| Crystal | Symmetry | Case | Theory | Remark | Result | experiment |
|---|---|---|---|---|---|---|
| wurtzite-derived Zn3MoN4 | - | - | BLYP | - | theoretical widest gap in the density of states around EF 2.279 eV; theoretical HOMO-LUMO gap 2.279 eV | - |
| Ba4Zr3O10 | I4/mmm | Na substituting for Ba (9-fold site), 1 in 8 | PBEsol | doubtful: the moment doesn't fit the electron count, so bands are partly filled on this k-mesh | theoretical widest gap in the density of states around EF 3.178 eV; theoretical HOMO-LUMO gap 0.000 eV | - |
| ScGaO3 | No. 15 | - | HSE12s | - | theoretical widest gap in the density of states around EF 5.761 eV; theoretical HOMO-LUMO gap 5.761 eV | - |
| FeAs2O | No. 26 | - | HSE06 | - | theoretical widest gap in the density of states around EF 1.536 eV; theoretical HOMO-LUMO gap 1.536 eV; largest single-site spin moment (m_max) 3.513 μB | - |
| CaAg2S2 | No. 164 | Hg atom occupying an Ag lattice site (Hg_Ag), sublattice concentration 1/18 | PBEsol0 | doubtful | theoretical widest gap in the density of states around EF 0.890 eV | - |
| delafossite LaCuO2 | No. 166 | Be atom occupying a Cu lattice site (Be_Cu), 12.5% Be-doped | HSE06 | doubtful: the moment doesn't fit the electron count, so bands are partly filled on this k-mesh | theoretical widest gap in the density of states around EF 3.586 eV; theoretical HOMO-LUMO gap 0.000 eV; M_tot per cell 0.750 μB; largest single-site spin moment (m_max) 0.015 μB | - |
| FePSe | No. 14 | Si atom occupying a P lattice site (Si_P), sublattice concentration 1/12 | PBEsol | - | theoretical widest gap in the density of states around EF 0.249 eV; theoretical HOMO-LUMO gap 0.000 eV | - |
| Rb2CdSe2O6 | No. 166 | P atom occupying an O lattice site (P_O), sublattice concentration 1/24 | HSE06 | - | theoretical widest gap in the density of states around EF 2.202 eV; theoretical HOMO-LUMO gap 1.785 eV; M_tot per cell 1 μB; largest single-site spin moment (m_max) 0.441 μB | undoped Rb2CdSe2O6 (R-3m): band gap = 4.75 eV (powder, UV-vis diffuse reflectance) |